Calculated properties

Formula	Symmetry	System	Method	Remark	Result	measured
Al4P2AsSb	P-42m	-3.6% uniaxial strain along [110], other dimensions held	GW (G0W0@PBE)	-	calculated minimum vertical band gap 0.823 eV	-
ruthenium platinum nickel silicide (Ru3PtNiSi5)	#99	-	r²SCAN	doubtful	density of electronic states g(E) within roughly 0.2 eV on either side of the Fermi level 0.227 states/eV per atom	-
tungsten vanadium nitride (WVN2)	#123	-	LDA	-	density of electronic states g(E) within roughly 0.2 eV on either side of the Fermi level 0.804 states/eV per atom; mean Fermi velocity ⟨v_F⟩ 4.218 10⁵ m/s	-
ordered MoS1.5Te0.5	#156	P3m1 order with 20% unlike pairs	HSE06@PBE	-	calculated electronic band gap 0.81 eV	-
Pb2ZrTiO6 (PZT 50/50)	#107	-1.6% biaxial strain in the (001) plane	r²SCAN	doubtful	c-axis length 8.649 Å; distance from zirconium to the closest atom in its first coordination shell 1.930 Å; longest Zr–neighbour distance in the first coordination sphere 2.548 Å; strain component in the direction normal to (001) 3.397 %	-
Ta3NbSe16I2	#22	-	PET-OMat-S (machine-learned potential)	-	volume per atom 28.5 Å^3/atom	-
MgLiF3	Pm-3m	-	PET-MAD-S 1.6 (machine-learned potential)	-	volume per atom 11.5 Å^3/atom	-
alpha-chromia	-	-	PBEsol	-	volume per atom 9.3 Å^3/atom	volume 9.64 Å³/atom (298 K, diffraction)
B2 W0.5Mo0.5	-	-	PBE	-	density of electronic states g(E) within roughly 0.2 eV on either side of the Fermi level 0.525 states/eV per atom; mean Fermi velocity ⟨v_F⟩ 6.207 10⁵ m/s; energy relative to the Ama2 phase -91.15 meV atom⁻¹	-
vacancy-ordered double perovskite cesium hexachlorostannate	-	-	HSE06@PBE	-	calculated electronic band gap 3.99 eV	optical gap 4.89 eV (powder, diffuse reflectance)
ZnAl6SiN8	#6	-	HSE06	-	calculated minimum vertical band gap 4.198 eV	-
Si5CGe4	#44	+1.5% biaxial strain in the (001) plane, other dimensions held	MACE-MPA-0 (machine-learned potential)	-	lowest ω_opt(Γ) (< 0 if imaginary) 73.25 1/cm	-
SnReS2Se2	P3m1	-	rev-vdW-DF2	-	density of electronic states g(E) within roughly 0.2 eV on either side of the Fermi level 0.504 states/eV per atom	-
In2Se (indium(I) selenide)	#139	-	SevenNet-l3i5 (machine-learned potential)	doubtful: it relaxed to a cell whose proportions differ from the given one's by over 8%	lowest ω_opt(Γ) (< 0 if imaginary) 62.66 1/cm	-
BaTe2	I4/mcm	-1% biaxial strain in the (001) plane	PBE0	-	calculated minimum vertical band gap 2.290 eV	-
ZnSiN2 (zinc silicon nitride)	#46	-	LDA	-	volume per atom 11.6 Å^3/atom	-
barium scandium tantalum oxide (Ba2ScTaO6)	#38	-	PBEsol	-	calculated minimum vertical band gap 1.710 eV	Ba2ScTaO6 (Fm-3m): band gap 4.66 eV (powder, diffuse reflectance)
TaNbO5	P2/m	-	PBEsol	-	cell parameter a 5.682 Å; b-axis length 3.559 Å; c-axis length 11.98 Å; mass density 4.851 g cm⁻³; average nearest-neighbor distance 1.856 Å; cell angle beta (conventional cell) 90.06 °	-
ordered Ge0.25Si0.75O2	#71	+3% biaxial strain in the (010) plane	HSE06@PBE	-	calculated electronic band gap 4.91 eV	-
Y2Ti2O5S2	I4/mmm	at 12 GPa	PBEsol	without LO-TO splitting	highest phonon wavenumber at q = 0 (without LO–TO splitting) 958 1/cm	-
Sb2AlAs3	#119	-	LAK	-	calculated electronic band gap 0.00 eV	-
2H-gallium phosphide	-	+0.5% uniaxial strain along [11-20]	HSE06@PBE	-	calculated electronic band gap 2.11 eV	GaP (P63mc): band gap 2.19 eV (nanostructure, film, 10 K, photoluminescence excitation)
In4Al2N3Sb3	Cm	-	PBEsol	doubtful	density of electronic states g(E) within roughly 0.4 eV on either side of the Fermi level 0.252 states/eV per atom	-
HfZr5N6	C2/m	+1.5% shear strain between [010] and [001]	MACE-MPA-0 (machine-learned potential)	-	energy relative to the unstrained structure 1.089 meV atom⁻¹; τ 1.916 GPa	-